Computed values

SnGe3O8 (P2); HSE06; calculated energy gap 3.5 eV
rock salt strontium monoxide, (001) face, 10.3 Å slab; PBE+D4; electron affinity (EA) 0.9 eV [expt.: SrO (Fm-3m): electron affinity = 1 eV]
Hg2SSe (P3m1), Ga_Hg center (site 3 of 6), on 1 of 18 sublattice sites; MACE-MPA-0 (machine-learned potential); substitution energy -0.9 eV
Sn5CdO6 (Pmm2), 2D form, 2-layer stack; LDA; calculated direct band gap 0.265 eV
Zn5MgO6 (Cm), neutral v_Zn center (site 4 of 5), 24 atoms/cell; PBE; net magnetic moment of the simulation cell (spin only) 2 μ_B; largest single-site spin moment (m_max) 0.354 μ_B
lithium indium disulfide, film, in (11-20) orientation,, ~8 Å thick, indexed on the ordered crystal's axes; PBE+D4; electron affinity (EA) 4.1 eV
MgCdZnO3 (P3m1); PBE; a 3.140 angstrom; lattice parameter c 7.804 angstrom; ρ_calc 6.234 g/cc; mean NN distance 2.194 angstrom; minimum interatomic distance 2.150 angstrom
AlGaAs2 (Pmc21), (010) face, 20.8 Å slab; PBE; E_vac − E_VBM 5.0 eV
Pd, (111) film, about 13 Å thick, with Pt for the outermost Pd; PBE; mean density of states in a window of roughly ±0.2 eV centred on EF 2.144 states/eV per atom
SnSi7 (Cmm2), neutral v_Si center (site 2 of 5), supercell of 24 atoms, under tin-rich conditions; PET-OMat-S (machine-learned potential); formation enthalpy 2.3 eV
Ge2Si3 (R-3m), neutral H_i center, supercell of 30 atoms, under silicon-rich conditions; SevenNet-l3i5 (machine-learned potential); formation enthalpy 0.9 eV
SnCdNa2S4 (I-42m), (001) face, 13.1 Å slab; HSE06@PBE; calculated direct band gap 1.590 eV
Pd2Pt3 (C2/m); MACE-MPA-0 (machine-learned potential); ΔEf 0.0 eV/atom
GeSb2Se4 (R3m), Ga substituting for Ge, 1 in 4; LDA; calculated HOMO-LUMO gap 0.000 eV
BiSbSe3 (R3m); PBE+D3(BJ) (remark: without LO-TO splitting); ω_max(Γ) 194 cm^-1
Al2PAs (P-4m2), Ge_As center, on 1 of 8 sublattice sites; LDA; substitution energy 2.0 eV
Ti2HfSi3C6 (Cm); PBEsol; calculated direct band gap 1.185 eV
WMo (Imma), (001) surface, 9.0 Å film; PBE; mean NN distance 2.676 angstrom; film thickness measured between the outermost atomic centers 6.630 angstrom; minimum interatomic distance 2.658 angstrom
Ga3Te2Se (Cm), sheet, 2 layers; PBE0@PBE; calculated energy gap 2.5 eV [expt.: Ga3Te2Se (alloy, C2/m): band gap = 1.78 eV (nanostructure, room-temperature photoluminescence)]
alpha-alane (aluminum trihydride), (11-20) face, 4.5 Å slab; AM05 (remark: doubtful: it includes the strain energy of another functional's geometry); surface energy 0.5 J/m²
B2 potassium iodide, (110) face, 15.4 Å slab; PBE+SOC; E_vac − E_VBM 4.6 eV [expt.: KI (Fm-3m): ionisation energy = 7.19 eV (photoelectric threshold)]
GaAlIn4N6 (Cm); PBE; hole effective mass (harmonic mean over directions) 0.157 m0; Hill-averaged shear modulus GH 67.06 GPa; Hill Young's modulus EH 173.2 GPa; ω_max(Γ) of the simulation cell 660.2 cm^-1; excess enthalpy over a mechanical mixture of Cm In2AlN3 and Cm In2GaN3 1.250 meV atom⁻¹; isotropic Poisson ratio (VRH) 0.292
SnCd3MgSiO8 (R3m); SevenNet-0 (machine-learned potential); bulk modulus B0 129 GPa
zinc-blende CdS (F-43m); MACE-MPA-0 (machine-learned potential); ω_max(Γ) of the simulation cell 262.1 cm^-1
Mo2NbTaAs8 (P1); PET-OMAD-S (machine-learned potential); volume per atom 17 A^3/atom
GaIn2ScN4 (R-3m), (11-20) face, 8.0 Å slab; r2SCAN; electron work function 4.4 eV
Ge2SiN4 (P21/m), C_N center (site 3 of 4), on 1 of 16 sublattice sites; HSE06@PBE (remark: doubtful); calculated largest spacing between adjacent energy levels near the Fermi level 1.876 eV
InSc4N5 (R-3m), neutral v_N center (site 3 of 3), 30-atom simulation cell, with respect to the elemental phases; PBE (remark: doubtful: it includes the strain energy of another functional's geometry); formation enthalpy 3.5 eV
bismuth antimonide (P21/m), (010) face, 11.2 Å slab; rVV10; E_vac − E_VBM 4.6 eV
Sb2Se2Te (R-3m), 2D form, 3-layer stack; PBE+D3; electron affinity (EA) 4.7 eV
TaMoN2 (P-3m1); PBEsol; volume per atom 10 A^3/atom
TiTaC (P3m1); PET-OMat-S (machine-learned potential); ΔEf -0.6 eV/atom